## Ni2GaAs (space group Pmn21), (100) surface, 3.5 Å film
DFT-LDA results
WF: 4.64 eV

## Ni (space group Fm-3m), (111) surface, 10.0 Å film
DFT (PBEsol) results
WF: 5.23 eV
experimental value: work function = 5.22 eV (fcc, single crystal, (111) face, thermionic emission)

## HfZrTi2N2(100) surface (space group #65), film 7.0 angstroms in thickness
DFT (PBEsol) results
WF: 3.63 eV

## rhombohedral Bi(11-20) surface, film 13.8 angstroms in thickness
DFT (PBE) results
WF: 4.03 eV
experimental value: Bi (α-As type, R-3m): work function = 4.3 eV

## PtPdGeSi(001) surface (space group #11), film 18.2 angstroms in thickness
RPBE results
WF: 4.27 eV

## NiAl(10-10) surface (space group #166), film 5.5 angstroms in thickness
DFT (PBE) results
WF: 4.14 eV
experimental value: NiAl (CsCl structure (B2), Pm-3m): work function = 4.81 eV ((110) face, photoemission low-energy cutoff)

## δ-HfN(110) surface, film 9.5 angstroms in thickness
DFT (PBEsol) results
WF: 3.56 eV
experimental value: HfN (Fm-3m): work function = 3.7 eV

## CaF2-type NiSi2(111) surface, film 12.4 angstroms in thickness
DFT (PBE) results
WF: 4.58 eV
experimental value: NiSi2 (Fm-3m): work function = 5.03 eV

## W2MoSi6(100) surface (space group #12), film 11.8 angstroms in thickness
DFT (PBEsol) results
WF: 4.47 eV

## Mg5In(10-10) surface (space group #189), film 14.4 angstroms in thickness
revPBE results
WF: 2.86 eV

## TaNbC2(11-20) surface (space group #187), film 9.2 angstroms in thickness
SCAN results
WF: 4.09 eV

## full-Heusler Co2FeAl(110) surface, film 4.0 angstroms in thickness
DFT (PBEsol) results
WF: 4.81 eV

## Fe4Co(001) surface (space group #139), film 21.1 angstroms in thickness
DFT-LDA results
WF: 4.35 eV

## LaC2, (110) film, about 14 Å thick
DFT (PBE) results
WF: 2.40 eV

## LaB5P(110) surface (space group #99), film 5.9 angstroms in thickness
revPBE results
WF: 3.87 eV

## δ-WN (space group P-6m2), (11-20) surface, 8.5 Å film
DFT (PBEsol) results
WF: 4.56 eV
experimental value: WN (phase not stated): work function = 5 eV (capacitor top electrode material)